Calculated properties

- La2Pt4Ga3Al3 (space group P6/mmm): DFT-PBE calculated band gap 0.00 eV
- WPdGe (space group P-62m): DFT-PBEsol calculated band gap 0.00 eV
- AuMg, slab model of the (110) surface, thickness ~9 Å, Ag replacing the outermost Au atoms: DFT-PBEsol calculated band gap 0.00 eV
- CaB6 (space group Pm-3m), (110) surface, 8.8 Å film: rSCAN calculated band gap 0.00 eV [measured: bulk CaB6 (cubic hexaboride, Pm-3m): band gap 1.15 eV (single crystal, ARPES combined with RIXS and x-ray absorption)]
- Ga3P2As (space group Imm2): HSE06@PBE calculated band gap 1.90 eV
- Al2NP (space group R3m), (11-20) surface, 10.3 Å film: HSE06+D3(BJ) calculated band gap 1.58 eV
- ordered Al0.75Ga0.25P0.25As0.75 (space group Pm): RPBE+D3 calculated band gap 1.38 eV
- CaO (quicklime), (1 1 0) facet, 6.8 Å thin film: HSE06@PBE calculated band gap 3.66 eV [measured: bulk CaO (Fm-3m): band gap 6.9 eV (direct, from optical data)]
- chalcopyrite ZnSnAs2 (space group I-42d), (110) surface, 6.2 Å film: DFT-PBE (remark: doubtful: so small a gap may close between the k-points) calculated band gap 0.04 eV [measured: bulk ZnSnAs2 (I-42d): band gap 0.7 eV]
- In2AlAs2Sb (space group Imm2): DFT-r2SCAN calculated band gap 0.40 eV
- CdI2-type hafnium disulfide, isolated sheet, number of layers: 1: DFT-HSE06 calculated band gap 2.05 eV [measured: bulk HfS2 (1T, CdI2-type, P-3m1): band gap 1.99 eV (300 K, optical absorption)]
- Hf2N2O(1 0 1) slab (space group I4/mmm), 3.7 Å thin film: HSE06@PBE calculated band gap 4.00 eV
- Ge3C(11-20) slab (space group P3m1), 8.9 Å thin film: DFT (LDA) calculated band gap 0.22 eV
- orthorhombic germanium selenide, isolated sheet, 2-layer slab: HSE06@PBE calculated band gap 1.40 eV [measured: GeSe (Pnma): band gap 1.26 eV (nanostructure, 4 layers, diffuse reflectance)]
- corundum-type indium(III) oxide(0001) slab, 4.9 Å thin film: GLLB-SC calculated band gap 3.11 eV [measured: bulk In2O3 (corundum (α), R-3c): optical gap 3.7 eV]
- TiFeI6 (space group R3), isolated sheet, number of layers: 1: DFT (LDA) calculated band gap 0.00 eV
- ordered Mg0.75Zn0.25O(0 1 0) slab (space group C2/m), 7.5 Å thin film: HSE06@PBE calculated band gap 3.04 eV
- ilmenite-type zinc metastannate (space group R-3): HSE06@PBE calculated band gap 2.98 eV [measured: band gap 3.7 eV (powder, optical absorption)]
- AgAl (space group P2/m): DFT-PBE calculated band gap 0.00 eV
- YSc2InAlN5(0 1 0) slab (space group Imm2), 9.2 Å thin film: DFT-PBEsol calculated band gap 0.85 eV
- ordered PbTe0.5S0.5 (space group R-3m): DFT-r2SCAN calculated band gap 0.77 eV
- Hf2CN(0 1 0) slab (space group Pmmn), 6.9 Å thin film: DFT-PBE calculated band gap 0.00 eV
- Al4AsN3 (space group Pm-3m): vdW-DF-cx calculated band gap 0.58 eV
- ordered Hg0.5Cd0.5S (space group P6_3mc): HSE06@PBE calculated band gap 1.12 eV
- ordered Ti0.5Zr0.5, slab model of the (100) surface, thickness ≈ 8 Å, indexed as {11-20} in the underlying hexagonal cell: DFT-PBEsol calculated band gap 0.00 eV
- PbBrI (space group P3m1), isolated sheet, number of layers: 1: HSE06@PBE calculated band gap 3.49 eV
- Ga2PAs (space group P3m1), (11-20) surface, 7.8 Å film: DFT-PBEsol calculated band gap 1.48 eV [measured: bulk GaP0.5As0.5 (alloy, F-43m): band gap 2.05 eV]
- alpha-platinum dioxide (space group P-3m1), isolated sheet, number of layers: 1: PBE0@PBE calculated band gap 3.99 eV [measured: PtO2 (P-3m1): band gap 1.8 eV (nanostructure, quoted from Jin et al.)]
- wurtzite indium antimonide(10-10) slab, 7.9 Å thin film: DFT (LDA) calculated band gap 0.63 eV [measured: bulk InSb (zincblende, F-43m): band gap 0.18 eV (298 K)]
- CdTe (cadmium telluride): r2SCAN+rVV10 calculated band gap 1.32 eV [measured: band gap 1.45 eV (bulk)]
- Al2PAs (space group P3m1), (11-20) surface, 11.9 Å film: DFT-HSE06 calculated band gap 2.32 eV
- FeRh, (110) film, about 10 Å thick, with In for the outermost Fe: DFT-PBE calculated band gap 0.00 eV